Simulation summary

monoclinic ordered Sc2Se1.5Te1.5 (Cm, no. 8)
functional: r2SCAN+D3(BJ)
remark: doubtful
electron band mass: 0.44 m₀

tetragonal Pd-Ag-Al compound Pd2Ag2Al (I4/mmm, no. 139)
functional: MS-PBEl
mean atomic volume: 15.4 Å³ per atom

Mg2PbS3 (P-3m1), +2% biaxial strain in the (0001) plane, other dimensions held
functional: M05
calculated Eg^dir: 3.221 eV

delafossite YCuO2 (R-3m, no. 166)
functional: PBEsol
mean atomic volume: 15.1 Å³ per atom

monoclinic ordered In0.75Al0.25As0.5Sb0.25P0.25 (Cm, no. 8)
functional: PBEsol
B0: 57 GPa

tetragonal Hf-Ti-Zn-In compound HfTiZnIn (P4mm, no. 99)
functional: HSE06
ΔHf: -0.15 eV/atom

MgIrGa (I4mm), +1% biaxial strain in the (001) plane
functional: r2SCAN
mean atomic volume: 15.2 Å³ per atom

trigonal TaZr2SiC4 (P3m1, no. 156), under an applied pressure of 4.5 GPa
functional: PBEsol
N(E) within ~0.2 eV of EF: 0.441 states/eV per atom

orthorhombic In-Rh-Ga compound In3RhGa2 (Immm, no. 71)
functional: MACE-MPA-0 (machine-learned potential)
mean atomic volume: 20.8 Å³ per atom

cubic Ba2RuBO6 (Fm-3m, no. 225)
functional: LDA
remark: not the ground state
net magnetization: 0.06 μB/atom

tetragonal Ca-Zn-Ga compound Ca3Zn2Ga (P4/mmm, no. 123), +0.5% isotropic strain within the (100) plane
functional: PET-OMAD-S (machine-learned potential)
lowest optical phonon frequency at Γ (imaginary shown as negative): 83.24 cm⁻¹

trigonal RbNaPH (P3m1, no. 156)
functional: PBEsol
B0: 17 GPa

tetragonal barium tungsten oxide BaWO4 (I41/amd, no. 141)
functional: r2SCAN
remark: without LO-TO splitting
top zone-centre optical mode: 955 cm⁻¹
observed: BaWO4 (scheelite, tetragonal, I41/a): highest zone-centre phonon 924 cm⁻¹ (powder, Raman)

cubic W-Mo-Ni-Al compound WMoNiAl (F-43m, no. 216), at the lattice parameters of TaMoNiAl
functional: HSE06
remark: without LO-TO splitting
top zone-centre optical mode: 300 cm⁻¹

rhombohedral lithium calcium silver chloride LiCa2AgCl6 (R3, no. 146)
functional: r2SCAN
mean atomic volume: 24.6 Å³ per atom

trigonal thallium cadmium indium chloride TlCdInCl6 (P312, no. 149), at the lattice parameters of TlHgInCl6
functional: TASK
calculated Eg^dir: 4.861 eV

tetragonal Sr-Au-Cu-Sn compound SrAu2CuSn (I-4m2, no. 119)
functional: HSE06
lowest optical phonon frequency at Γ (imaginary shown as negative): 49.36 cm⁻¹

monoclinic RbTaSCl4 (C2, no. 5), -1% isotropic strain within the (010) plane
functional: PBEsol
strain energy: 0.324 meV per atom
avg. in-plane stress (+ = tension): -0.191 GPa

rhombohedral Tl2PbGeBr6 (R3, no. 146)
functional: r2SCAN
remark: without LO-TO splitting
top zone-centre optical mode: 175 cm⁻¹

tetragonal Pd-Au compound Pd3Au (I4/mmm, no. 139)
functional: HSE06
N(E) within ~0.2 eV of EF: 0.913 states/eV per atom
Fermi-surface average of vF: 4.024 10⁵ m/s

CoRh4Ti5 (P4/mmm)
functional: PET-OMat-S (machine-learned potential)
remark: doubtful: the cell is unstable against strain in DFT
elastic modulus C11: 149.0 GPa
elastic modulus C12: 219.9 GPa
elastic modulus C13: 156.5 GPa
elastic modulus C33: 205.2 GPa
elastic modulus C44: 51.00 GPa

2H-SiC (P63mc, no. 186)
functional: r2SCAN
mean atomic volume: 10.3 Å³ per atom
observed: volume 10.34 Å³/atom (diffraction)

tetragonal Pd-Ni-Cu-Sn compound PdNiCuSn (I-4m2, no. 119)
functional: PBEsol
mean atomic volume: 14.0 Å³ per atom

tetragonal Ta-Tl compound Ta2Tl (I4/mmm, no. 139)
functional: HSE06
mean atomic volume: 19.5 Å³ per atom

KNaCa2Cl2Br4 (Amm2)
functional: SevenNet-0 (machine-learned potential)
ΔHf: -2.11 eV/atom

Ga3P2As (I-4m2), -1% biaxial strain in the (001) plane
functional: HSE06
calculated Eg^dir: 2.259 eV
strain energy: 2.047 meV per atom
avg. in-plane stress (+ = tension): -1.415 GPa

orthorhombic Pt-Cu-In compound Pt2CuIn (Pmmm, no. 47)
functional: AM05
ΔHf: -0.33 eV/atom

1T-VSe2, -2% axial strain in the [0001] direction
functional: AM05+SOC
N(E) within ~0.2 eV of EF: 0.632 states/eV per atom
maximum atom-resolved spin moment: 0.684 Bohr magnetons
maximum magnitude of the site-projected orbital moment: 0.006 Bohr magnetons

α-cristobalite SiO2, +1% isotropic strain within the (001) plane
functional: G0W0+BSE
lowest direct exciton binding energy: 1.321 eV
n_BSE(589 nm): 1.464
observed: unstrained SiO2 (low-cristobalite, P41212): refractive index 1.484 (at 589 nm, 298 K, synthetic, mean index, white light, immersion); unstrained SiO2 (α-quartz, P3121): exciton binding energy 0.6 eV (single crystal, approximate, absorption edge minus first exciton peak)

triclinic ordered Al0.5Ga1.5S3 (P1, no. 1)
functional: HSE06
remark: doubtful: it includes the strain energy of another functional's geometry
ΔH_mix relative to Ga2S3 (Cc) and Al2S3 (Cc): 1.389 meV per atom

orthorhombic ordered In0.25Al0.75P (Amm2, no. 38), under an applied pressure of 6 GPa
functional: PBEsol
mean atomic volume: 20.2 Å³ per atom

orthorhombic Ta3OsRu2Fe3Zn3 (Imm2, no. 44)
functional: PET-OMat-S (machine-learned potential)
polycrystalline transverse sound velocity: 2.479 km/s
Debye temperature from elastic constants: 342.5 K